Simulation summary

| Compound | Space group | Case | observed | Theory | Remark | Result |
|---|---|---|---|---|---|---|
| γ-Ge3N4 | Fd-3m | - | Ge3N4 (phase not stated): formation enthalpy = -15.7 kcal/mol (298 K) | PBE | - | enthalpy of formation 0.07 eV per atom |
| chalcopyrite CuInSe2 | I-42d | (110) surface, 10.2 Å film | CuInSe2 (I-42d): ionisation energy = 5.65 eV (single crystal, (011) face, photoelectron spectroscopy) | r2SCAN | - | ionisation energy 5.14 eV |
| δ-gallium selenide | - | - | GaSe (P63mc): band gap = 3.0 eV (film, 2 layers, 77 K, scanning tunnelling spectroscopy) | r²SCAN+D4 | - | calculated minimum direct band gap 1.267 eV |
| Zr2Si2SeS | P4mm | - | - | PBEsol | doubtful | Hill shear modulus 76.14 GPa; Young's modulus (Voigt–Reuss–Hill average) 186.6 GPa; elastic stiffness constant C11 244.2 GPa; elastic stiffness constant C12 77.93 GPa; elastic stiffness constant C13 84.51 GPa; elastic stiffness constant C33 111.8 GPa |